DFT results

## Sc$_3$Ag$_2$Zn (P4/mmm, No. 123), same cell size and shape as Sc$_3$Ni$_2$Zn
MS-PBEl results
computed bandgap: 0.00 eV

## Sn$_3$S$_4$Se$_2$ (P3m1, No. 156)
DD-RSH-CAM results
computed bandgap: 1.85 eV

## SrAg$_2$Zn (R3m, No. 160)
r²SCAN+SOC results
computed bandgap: 0.00 eV

## NiAu2Zn3 (P4/mmm)
HSE06 hybrid DFT results
computed bandgap: 0.00 eV

## Mo$_5$Al (P2/m, No. 10)
HSE06 hybrid DFT results
computed bandgap: 0.00 eV

## Ba$_4$ZnIn (P4/mmm, No. 123)
HSE06 hybrid DFT results
computed bandgap: 0.00 eV

## InNiSn (F-43m, No. 216)
PBEsol+DMFT results
computed bandgap: 0.00 eV

## B$_3$N$_2$As (P3m1, No. 156), at a pressure of 2 GPa
rev-vdW-DF2 results
computed bandgap: 0.00 eV

## BaS$_3$ (P-42$_1$m, No. 113)
vdW-DF-C09 results
computed bandgap: 1.33 eV
expt.: BaS3 (P-421m): band gap = 2.51 eV (nanostructure, diffuse reflectance)

## MgCd$_2$Zn$_2$Se$_5$ (I-4m2, No. 119)
optB88-vdW results
computed bandgap: 0.92 eV

## YTeF (P63mc)
GLLB-SC results
computed bandgap: 2.70 eV

## Mg$_5$In (P-62m, No. 189)
optB86b-vdW results
computed bandgap: 0.00 eV

## Sn$_3$Ge$_2$C (I-4m2, No. 119), -2% uniaxial deformation along [001]
OFR2 results
computed bandgap: 0.00 eV

## Ta$_3$Fe$_3$Ni$_3$Al$_2$Ga (Imm2, No. 44)
HSE06 hybrid DFT results
computed bandgap: 0.00 eV

## Co$_2$AlGe$_2$ (P-3m1, No. 164)
HSEsol+SOC results
computed bandgap: 0.00 eV

## TaRh (P4/mmm, No. 123), same cell size and shape as TaPt
MS2 results
computed bandgap: 0.00 eV
expt.: unstrained TaRh (phase not stated): band gap = 0 eV (a metal, no gap)